Calculations on V substituting for Nb in a sheet of NbOBr2 (1 in 8) with DFT-PBEsol (remark: doubtful) yield a computed widest gap near the Fermi level of 0.953 eV. Calculations on ordered AlP0.75As0.25 (Amm2, No. 38) with DFT-HSE06 yield a computed widest gap near the Fermi level of 2.069 eV and a computed gap between filled and empty levels of 2.069 eV. Calculations on a sheet of NpSeO5 (P21/m) (1 layer) with HISS yield a magnetic moment of 0.14 μB/atom. With HSE12s, we obtain for Ag3 Ba2 Ga6 Hg1 (P-6m2, No. 187) (remark: doubtful) an energy of mixing from BaAg2Ga3 and BaHg2Ga3 in the P6/mmm structure of -5.132 meV/atom. With DFT-r2SCAN, we obtain for LaCdGa2Al4 (P4/mmm) a lattice constant a of 4.564 Å, a lattice constant c of 7.887 Å, a density of 5.041 g/cm³, a mean distance to the nearest neighbour of 2.681 Å and a mean distance from Ga to its 5 nearest neighbours of 2.584 Å. Calculations on the K_Cs defect (10-fold site) in Cs3 F7 Mn1 (P4/mbm, No. 127) (1 out of 12) with DFT-HSE06 yield a computed widest gap near the Fermi level of 4.220 eV, a computed gap between filled and empty levels of 4.220 eV, a net spin moment of the cell of 12 μB and a largest spin moment on one atom of 2.661 μB. With PET-MAD-S 1.6 (machine-learned potential), we obtain for a neutral Ge vacancy (site 2 of 3) in Ca2Ir3AuGe4 (P-4m2) (40-atom cell, from the pure elements) a formation energy of 1.79 eV. Calculations on the Al_In (q = 0) defect (site 2 of 3) in Al1 In3 N8 Sc4 (Pm, No. 6) (supercell of 32 atoms) with DFT-r2SCAN yield a mean outward shift of the defect site's first shell of neighbours of -0.118 Å and a largest shift of a host atom of 0.142 Å. With vdW-DF-cx, we obtain for the K_Ba defect in Al7 Ba2 Zn1 (P-4m2, No. 115) (1 out of 8) (remark: doubtful: it includes the strain energy of another functional's geometry) a substitution energy of 1.81 eV. With GFN1-xTB (tight binding), we obtain for the Se_S defect (site 1 of 2) in Nb2 S1 (C2/m, No. 12) (1 out of 12) a density of states within about 0.4 eV of the Fermi level of 1.609 states/eV per atom. Calculations on the O_N defect (site 1 of 5) in C1 N5 Nb4 Ti2 (P1, No. 1) (1 out of 15) with DFT-PBEsol yield a substitution energy of -1.49 eV. Calculations on the Pd_Au defect (site 3 of 3) in Au4 Cu1 Ga3 La2 (P-4m2, No. 115) (12.5% Pd doping) with HISS yield a density of states within about 0.4 eV of the Fermi level of 0.452 states/eV per atom. With DFT-HSE06, we obtain for Cu2 Ni3 Ti1 (Imm2, No. 44) a formation energy of -0.02 eV/atom. Calculations on the Cr_Ti defect (next to 10 Pd and 4 Ti) in Pd5 Ti3 (P4/mmm, No. 123) (1 out of 12) with TM yield a substitution energy of 1.76 eV. With HISS, we obtain for Ag1 F4 Sc1 (P2_1/c, No. 14) a computed band gap of 5.20 eV. Calculations on Mn6 Mo1 Si3 W2 (C2/m, No. 12) with DFT-r2SCAN yield a density of 10.19 g/cm³, a mean distance to the nearest neighbour of 2.491 Å, a lattice constant a of 8.187 Å, a lattice constant b of 5.691 Å, a lattice constant c of 6.406 Å and a β of the conventional cell of 106.7 °. Calculations on the (110) surface of Pt3Ni (Pmmm) (4.4 Å film) with DFT (LDA) yield a computed band gap of 0.00 eV. With DFT-PBEsol, we obtain for the (001) surface of Ca3Ga4Si2 (C2/m) (16.5 Å film) a density of states within about 0.2 eV of the Fermi level of 0.303 states/eV per atom. With DFT-PBEsol, we obtain for Bi substituting for Pb (site 4 of 4) in Pb4SnS3Se2 (Imm2) (1 in 12) a substitution energy of 0.70 eV. Calculations on the Cu_i (q = 0) defect in F6 Ga1 Ru1 (R-3, No. 148) (relative to the pure elements, supercell of 32 atoms) with r²SCAN+rVV10 yield a formation energy of 2.33 eV. With DFT-PBEsol, we obtain for the Al2 N2 Ti3 V1(11-20) surface (P3m1, No. 156) (thickness t = 7.3 Å) a work function of 3.45 eV. With DFT-r2SCAN, we obtain for Cu3 Ga8 Ge4 (C2, No. 5) a density of 6.793 g/cm³, a mean distance to the nearest neighbour of 2.482 Å, a lattice constant a of 10.44 Å, a lattice constant b of 6.027 Å, a lattice constant c of 8.072 Å and a β of the conventional cell of 90.01 °. With DFT-PBEsol, we obtain for the P1 S1 U1(100) surface (P4/nmm, No. 129) (thickness t = 9.3 Å) a mean distance to the nearest neighbour of 2.610 Å, a distance between the film's outermost nuclei of 7.605 Å and a shortest distance between two atoms of 2.487 Å. With DFT-HSE06, we obtain for the P_C defect (next to 4 Sn) in C1 Ge3 Si2 Sn2 (Cmm2, No. 35) (16.7% P doping) a density of states within about 0.4 eV of the Fermi level of 0.075 states/eV per atom. Calculations on the F6 Mo1 Zn1(11-20) surface (R-3, No. 148) (thickness t = 10.4 Å) with HSE12s yield a magnetic moment of 0.25 μB/atom. Calculations on the Co2 Nb1 Sb2 Sc1(010) surface (Pmn2_1, No. 31) (thickness t = 8.4 Å) with SOGGA yield an ionization potential of 4.33 eV. With HSEsol, we obtain for the Pb_Ir defect in Ir1 Si1 Ta1 (Pnma, No. 62) (1 out of 8) a density of states within about 0.4 eV of the Fermi level of 0.297 states/eV per atom. Calculations on a free-standing 2D crystal of Pt1 S8 Se2 Sn4 (Cm, No. 8) (1 monolayer) with r²SCAN+D3(BJ) yield a formation energy of -0.48 eV/atom. Calculations on the ordered Cs0.8K0.2H(11-20) surface (R-3m, No. 166) (thickness t = 4.3 Å) with GAM (remark: doubtful: it includes the strain energy of another functional's geometry) yield a surface energy of 0.18 J/m2. In the lab, O5 Se1 U1 (P21/m) shows a volume of 15.22 Å³/atom (diffraction). With r²SCAN+D3(BJ), we obtain for O5 Se1 U1 (P2_1/m, No. 11) a volume of 15.1 Å³/atom. Calculations on the Si_As defect in zircon-type ScAsO4 (I4_1/amd, No. 141) (25% Si doping) with DFT-PBEsol yield a net spin moment of the cell of 1 μB and a largest spin moment on one atom of 0.157 μB. With sX-LDA, we obtain for the Ba1 Ca1 Li2 P2(11-20) surface (P-3m1, No. 164) (thickness t = 6.6 Å) an ionization potential of 3.72 eV.